Computed values

| compound | space group | system | functional | remark | volume [Å³ per atom] | experimental value |
|---|---|---|---|---|---|---|
| B7N4P3 | I-4m2, #119 | - | SCAN+rVV10 | - | 8 | - |
| Sr3CaRh4Sn4 | I4mm, #107 | - | SevenNet-l3i5 (machine-learned potential) | - | 27 | - |
| TiNbNi2Zn2 | P-3m1 | at 20 GPa | hybrid DFT (HSE06) | - | 12 | - |
| NbMo2CrO6 | R3 | - | DFT (r2SCAN) | doubtful | 11 | - |
| BaLaSn2O6 | Fm-3m, #225 | - | DFT (LDA) | - | 14 | - |
| BaSrBiAsO6 | R3, #146 | - | SCAN | - | 14 | - |
| Ti4TaV3C4 | R3m | - | DFT (PBEsol) | - | 12 | - |
| CaCoMnGe2 | I-4m2 | - | PET-OMat-S (machine-learned potential) | - | 17 | - |
| YGdAl4 | F-43m, #216 | - | DFT (r2SCAN) | - | 20 | - |
| Cs5CuSbAs | R3m, #160 | - | DFT (LDA) | - | 37 | - |
| Mg3BN3 | P4/mmm, #123 | -2% biaxial strain in the (001) plane | DFT (r2SCAN) | - | 10 | unstrained Mg3BN3 (P63/mmc): volume = 12.46 Å³/atom (diffraction) |
| Ba2ZnWO6 | Fm-3m, #225 | +1.2% biaxial strain in the (110) plane | hybrid DFT (HSE06) | - | 14 | unstrained Ba2ZnWO6 (Fm-3m): volume = 13.37 Å³/atom (diffraction) |